{"compound": "BaHg8", "space_group": "C2/m", "method": "r2SCAN", "heat of formation [eV/atom]": -0.20}
{"compound": "GaNb3O9", "space_group": "C2/c", "method": "r2SCAN", "heat of formation [eV/atom]": -2.58}
{"compound": "Zn2Mo3O8", "space_group": "P63mc", "method": "HSE06", "heat of formation [eV/atom]": -1.84}
{"compound": "V6NiGa", "space_group": "Pm-3", "method": "r2SCAN", "heat of formation [eV/atom]": -0.19}
{"compound": "CuCdGaS3", "space_group": "I-42d", "method": "r²SCAN+rVV10", "heat of formation [eV/atom]": -0.71}
{"compound": "Fe3Pd13", "space_group": "P4/mmm", "method": "r2SCAN", "heat of formation [eV/atom]": -0.13}
{"compound": "Ti5NbC3", "space_group": "C2/m", "method": "r2SCAN", "heat of formation [eV/atom]": -0.70}
{"compound": "Co4SnS8", "space_group": "F-43m", "method": "r2SCAN", "heat of formation [eV/atom]": -0.46}
{"compound": "Ba2Ti5O9", "space_group": "Pmm2", "method": "r²SCAN+U", "heat of formation [eV/atom]": -3.08}
{"compound": "Al2CS", "space_group": "P-4m2", "method": "r2SCAN", "heat of formation [eV/atom]": -0.67}
{"compound": "wolframite-type MgMoO4", "space_group": "P2/c", "method": "r2SCAN", "heat of formation [eV/atom]": -2.48, "measured": "MgMoO4 (C2/m): formation enthalpy -2.4197 eV/atom (298 K)"}
{"compound": "Hf2MoIn", "space_group": "P4/mmm", "method": "r2SCAN", "heat of formation [eV/atom]": -0.27}
{"compound": "SrSn3", "space_group": "I4/mmm", "method": "r2SCAN", "heat of formation [eV/atom]": -0.41}
{"compound": "zirconium trisulphide", "space_group": "P21/m", "method": "r²SCAN+rVV10", "heat of formation [eV/atom]": -1.44, "measured": "formation enthalpy -619.8 kJ/mol (powder, assessed value from Chemical Thermodynamics of Zirconium)"}
{"compound": "Cu2InAlSe4", "space_group": "I-4", "method": "r2SCAN", "heat of formation [eV/atom]": -0.65}
{"compound": "Sr2CdAs2", "space_group": "Cmc21", "method": "r²SCAN+rVV10", "heat of formation [eV/atom]": -1.15}
{"compound": "Na4Ti5O12", "space_group": "P-3", "method": "r2SCAN", "heat of formation [eV/atom]": -2.98}
{"compound": "Sr3Ga2O6", "space_group": "I4/mmm", "method": "r²SCAN+rVV10", "heat of formation [eV/atom]": -2.72}
{"compound": "Sr3SiO5", "space_group": "P4/ncc", "system": "no spin", "method": "r²SCAN+rVV10", "heat of formation [eV/atom]": -3.29}
{"compound": "La3SiTe2", "space_group": "Fddd", "method": "r²SCAN+rVV10", "heat of formation [eV/atom]": -1.58}
{"compound": "K2NaAlAs2", "space_group": "Ibam", "method": "r2SCAN", "heat of formation [eV/atom]": -0.73}
{"compound": "Mn5Co6Ge", "space_group": "P-3m1", "method": "r2SCAN", "heat of formation [eV/atom]": -0.17}
{"compound": "Hf3CuSi3", "space_group": "C2/m", "method": "r2SCAN", "heat of formation [eV/atom]": -0.76}
{"compound": "NaGdTi2O6", "space_group": "Pmn21", "method": "r²SCAN+U", "heat of formation [eV/atom]": -3.30}